Computed values

According to HSE12s, a substitutional In impurity at the Sn site in a sheet of SnPt2Se6 (site fraction 1/4) has a conduction band minimum below the vacuum level of 6.2 eV.
According to r²SCAN, a free-standing 2D crystal of InAlSe3 (remark: doubtful) has an ionization potential (IP) of 6.5 eV.
At the rev-vdW-DF2 level, a neutral Zn vacancy (site 1 of 3) in Sr4Zn3Ga (space group Pmm2, orthorhombic) (supercell size: 32 atoms, reference: pure elements) (remark: doubtful: it includes the strain energy of another functional's geometry) shows a formation energy of 0.8 eV.
According to GGA-PBEsol, Na6H2Cl3F (space group Cm, monoclinic) has a bulk modulus of 25 GPa.
At the HSE03 level, a (001)-oriented Hf6CuZn5 surface (space group Immm, orthorhombic) (film 13.8 angstroms in thickness) shows a WF of 4.4 eV.
According to HISS, SrPt2Zn4 (space group P4_2/mnm, tetragonal) has a calculated bandgap energy of 0.0 eV.
At the r²SCAN level, a neutral Te vacancy (site 1 of 3) in ordered Mg0.5Cd0.5Se0.25Te0.75 (space group C2, monoclinic) (32 atoms per supercell) shows a mean outward NN displacement Δr around the defect of -0.234 Å and a largest displacement of a host atom of 0.989 Å.
According to vdW-DF3-opt2, Pd5Te (space group C2/m, monoclinic) has a mean atomic volume of 16 A^3/atom.
Experiment gives bulk CaMoO4 (I41/a) a band gap of 4.76 eV (single crystal, optical absorption edge). According to LDA, a (001)-oriented scheelite-type CaMoO4 surface (space group I4_1/a, tetragonal) (film 5.7 angstroms in thickness) has a calculated bandgap energy of 3.5 eV.
At the AM05 level, the (110) surface of TaPd (space group P4/mmm) (9.8 Å film) shows a DOS within ~0.2 eV of E_F of 0.965 states/eV per atom.
According to GGA-PBEsol, FeCo4Pd3B8 (space group P1, triclinic) has a mean atomic volume of 9 A^3/atom.
At the HSE level, a (001)-oriented Bi2SSe2 surface (space group Pnma, orthorhombic) (film 11.5 angstroms in thickness) shows a calculated smallest direct gap of 2.024 eV.
At the HSE level, a (110)-oriented ordered MgS0.5Se0.5 surface (space group I-42d, tetragonal) (film 8.2 angstroms in thickness) shows a calculated bandgap energy of 3.9 eV.
At the r²SCAN level, MgZn5SSe5 (space group Pm, monoclinic) shows an average electron effective mass of 0.15 m_e.
According to PBEsol+DMFT, a substitutional Cr impurity at the Te site (site 3 of 3) in alpha-As2Te3 (space group C2/m, monoclinic) (site fraction 1/18) has a largest long-lived d-shell local moment in the paramagnetic state of 3.782 Bohr magnetons and a largest equal-time local magnetic moment of any d shell of 3.946 Bohr magnetons.
According to HSE, a substitutional Ga impurity at the Si site (site 5 of 6) in ordered Sn0.5Si3Ge2.5C (space group R3m, rhombohedral) (site fraction 1/18) has a DOS within ~0.4 eV of E_F of 0.070 states/eV per atom.
According to GGA-PBEsol, the (11-20) surface of InGaAl3P5 (space group R3m) (5.9 Å film) has a calculated bandgap energy of 0.5 eV.
At the GGA-PBEsol level, Ba2AgCu (space group P2_1/m, monoclinic) shows a Θ_D (elastic) of 145.8 K.
According to HSE, Sr2IrBiO6 (space group P-1) (remark: not the ground state) has a net magnetic moment μ of 0.2 μB per atom.
According to GGA-PBEsol, Pd8Al (space group I4/mmm, tetragonal) has a min. optical phonon freq. at Γ (imag. as negative) of 111.9 cm⁻¹.
At the HSE level, Mg substituting for Zr (6-fold site) in Zr3AlC2 MAX phase (space group P63/mmc) (1 in 24) shows an energy of substitution of 3.8 eV.
At the HSE level, a substitutional Sn impurity at the Pt site in L11 PtCu (space group R-3m, rhombohedral) (Sn doping level: 25%) shows a DOS within ~0.4 eV of E_F of 0.206 states/eV per atom.
According to GGA-PBEsol, La2Pd5Pt3Al6 (space group Pm) (remark: doubtful: two programs disagree under PBEsol) has a refractive index at 193 nm of 1.645.
According to GGA-PBEsol, a neutral Pt vacancy (site 2 of 3) in NiPt (space group P2/m) (36-atom cell) has a mean outward NN displacement Δr around the defect of -0.058 Å and a largest displacement of a host atom of 0.072 Å.